Calculated properties

r²SCAN run on HfCuGaAl in Pmmm, orthorhombic, gold on the gallium site (AuGa), substituted fraction x = 1/8 finished: unit cell dimension a = 3.937 Å, lattice constant b = 3.971 Å, unit cell dimension c = 4.045 Å, average distance from the dopant site to its 12 nearest neighbors = 2.822 Å, relative change in mean atomic volume = 0.764 %
r²SCAN run on Ga3PAsSb in Pm, Si substituting for Ga (site 6 of 6), 1 in 12 finished: unit cell dimension a = 5.653 Å, lattice constant b = 4.130 Å, unit cell dimension c = 12.19 Å, average distance from the dopant site to its 4 nearest neighbors = 2.412 Å, relative change in mean atomic volume = -0.040 %
HSE run on CsH₂AsO₄ in Fdd2, orthorhombic, chlorine on the oxygen site (ClO) (site 1 of 2), substituted fraction x = 1/16 finished: unit cell dimension a = 11.83 Å, lattice constant b = 11.65 Å, unit cell dimension c = 8.132 Å, mean shortest interatomic distance from the doping site = 1.979 Å, relative change in mean atomic volume = 6.754 %
r²SCAN run on La₃Sn₄Bi in I4/mcm, tetragonal, magnesium on the tin site (MgSn), substituted fraction x = 1/16 finished: unit cell dimension a = 8.792 Å, unit cell dimension c = 12.59 Å, average distance from the dopant site to its 9 nearest neighbors = 3.333 Å, relative change in mean atomic volume = -0.289 %
r²SCAN run on Hf₅Pd₃ in P4/mmm, tetragonal, gold on the palladium site (AuPd) (site 1 of 2), substituted fraction x = 1/12 finished: unit cell dimension a = 3.258 Å, unit cell dimension c = 14.47 Å, average distance from the dopant site to its 8 nearest neighbors = 2.916 Å, relative change in mean atomic volume = 0.596 %
HSE run on C-type Lu₂Si₂O₇, tantalum on the lutetium site (TaLu), 25% Ta doping finished: unit cell dimension a = 6.731 Å, lattice constant b = 8.869 Å, unit cell dimension c = 4.676 Å, average distance from the dopant site to its 6 nearest neighbors = 2.168 Å, relative change in mean atomic volume = -1.621 %
r²SCAN run on IrNiSi in F-43m, Ga substituting for Si, 1 in 8 finished: unit cell dimension a = 5.462 Å, average distance from the dopant site to its 8 nearest neighbors = 2.418 Å, relative change in mean atomic volume = 1.067 %
r²SCAN run on Cs2Rb2HgBi2 in R-3m, Te substituting for Bi, 1 in 8 finished: unit cell dimension a = 6.396 Å, unit cell dimension c = 32.92 Å, mean shortest interatomic distance from the doping site = 2.966 Å, relative change in mean atomic volume = 0.450 %
r²SCAN run on L21 HfCo₂Al finished: unit cell dimension a = 6.001 Å [expt.: a = 6.045 Å]
r²SCAN run on MgZn7SSe7 in Cm finished: unit cell dimension a = 11.32 Å, lattice constant b = 8.008 Å, unit cell dimension c = 9.813 Å, interaxial angle β in the conventional cell = 125.2 deg
HSE run on RbBa₂TaO₅ in Immm, orthorhombic finished: unit cell dimension a = 4.061 Å, lattice constant b = 6.532 Å, unit cell dimension c = 12.03 Å, crystal density = 6.462 g/cm³, mean nearest-neighbor separation = 2.274 Å, min. internuclear distance = 1.998 Å
r²SCAN run on Ag₂CdSnSe₄ in Pm, monoclinic, chlorine on the selenium site (ClSe) (site 1 of 4), 25% Cl doping finished: unit cell dimension a = 6.688 Å, lattice constant b = 4.865 Å, unit cell dimension c = 6.843 Å, average distance from the dopant site to its 4 nearest neighbors = 2.804 Å, relative change in mean atomic volume = -1.583 %
r²SCAN run on AcFePb2O6 in R3 finished: unit cell dimension a = 5.725 Å, unit cell dimension c = 16.04 Å
r²SCAN run on Ti₅Nb₂ in C2/c, monoclinic finished: unit cell dimension a = 17.00 Å, lattice constant b = 5.313 Å, unit cell dimension c = 5.448 Å, crystal density = 5.750 g/cm³, mean nearest-neighbor separation = 2.764 Å, interaxial angle β in the conventional cell = 93.65 deg
r²SCAN run on Y6Ge3Se2Te in C2/m finished: unit cell dimension a = 18.31 Å, lattice constant b = 4.175 Å, unit cell dimension c = 8.421 Å
GGA-PBEsol run on EuCuOSe in P4/nmm finished: unit cell dimension a = 3.925 Å, unit cell dimension c = 8.720 Å [expt.: a = 3.936, c = 8.716 Å]
r²SCAN run on SrPdP in P2₁3, cubic, indium on the palladium site (InPd), substituted fraction x = 1/8 finished: unit cell dimension a = 6.492 Å, average distance from the dopant site to its 3 nearest neighbors = 2.569 Å, relative change in mean atomic volume = 3.138 %
r²SCAN run on ordered Sc₀.₈₇₅Al₀.₁₂₅N in Pmmm, orthorhombic finished: unit cell dimension a = 3.148 Å, lattice constant b = 6.290 Å, unit cell dimension c = 8.908 Å
r²SCAN run on sodalite-type Ca₄Al₆O₁₃, titanium on the calcium site (TiCa), substituted fraction x = 1/8 finished: unit cell dimension a = 8.756 Å, average distance from the dopant site to its 4 nearest neighbors = 2.158 Å, relative change in mean atomic volume = -1.313 %
HSE run on Ca₆GeO₈ in Fm-3m, cubic finished: unit cell dimension a = 9.399 Å
r²SCAN run on CaRh₂Ge₂ in I4/mmm, tetragonal finished: unit cell dimension a = 4.142 Å, unit cell dimension c = 10.41 Å, crystal density = 7.275 g/cm³, mean nearest-neighbor separation = 2.592 Å, min. internuclear distance = 2.437 Å
r²SCAN run on H-phase Ti₂AlN, antimony on the titanium site (SbTi), substituted fraction x = 1/16 finished: unit cell dimension a = 2.982 Å, unit cell dimension c = 13.98 Å, average distance from the dopant site to its 3 nearest neighbors = 2.628 Å, relative change in mean atomic volume = 3.029 %
GGA-PBEsol run on BaGdO₃ in R-3c, rhombohedral finished: unit cell dimension a = 6.155 Å, unit cell dimension c = 14.79 Å
r²SCAN run on Hf₃Ge₃N₈ in C2, monoclinic, gallium on the germanium site (GaGe) (site 1 of 2), substituted fraction x = 1/6 finished: unit cell dimension a = 9.677 Å, lattice constant b = 7.484 Å, unit cell dimension c = 6.690 Å, average distance from the dopant site to its 4 nearest neighbors = 2.014 Å, relative change in mean atomic volume = 0.701 %
HSE run on wolframite-type ScNbO₄, vanadium on the niobium site, 12.5% V doping finished: unit cell dimension a = 4.795 Å, lattice constant b = 5.666 Å, unit cell dimension c = 5.056 Å, average distance from the dopant site to its 6 nearest neighbors = 1.915 Å, relative change in mean atomic volume = -0.985 %
r²SCAN run on B₅P₃AsSb in R3m, rhombohedral finished: unit cell dimension a = 3.349 Å, unit cell dimension c = 41.12 Å
HSE run on Pb3Se2Te in C2/m finished: unit cell dimension a = 7.716 Å, lattice constant b = 13.34 Å, unit cell dimension c = 4.437 Å, crystal density = 8.068 g/cm³, mean nearest-neighbor separation = 3.094 Å, average bond length from Se to its 6 closest atoms = 3.116 Å
r²SCAN run on CoPd₃Ni₄ in C2/m, monoclinic finished: unit cell dimension a = 5.298 Å, lattice constant b = 5.301 Å, unit cell dimension c = 7.539 Å
r²SCAN run on SrAuP in P6₃/mmc, hexagonal finished: unit cell dimension a = 4.345 Å, unit cell dimension c = 8.503 Å
r²SCAN run on Cs₅CuSb₂ in R-3m, rhombohedral finished: unit cell dimension a = 6.475 Å, unit cell dimension c = 29.59 Å, crystal density = 4.506 g/cm³, mean nearest-neighbor separation = 3.355 Å, min. internuclear distance = 2.492 Å
r²SCAN run on La₂Pd₄ZnAl₃ in C222, orthorhombic, yttrium on the lanthanum site (YLa), substituted fraction x = 1/8 finished: unit cell dimension a = 6.053 Å, lattice constant b = 6.422 Å, unit cell dimension c = 10.04 Å, average distance from the dopant site to its 18 nearest neighbors = 3.371 Å, relative change in mean atomic volume = -0.859 %
GGA-PBEsol run on Tl₂CuAsO₄ in P2₁, monoclinic finished: unit cell dimension a = 6.195 Å, lattice constant b = 5.239 Å, unit cell dimension c = 8.539 Å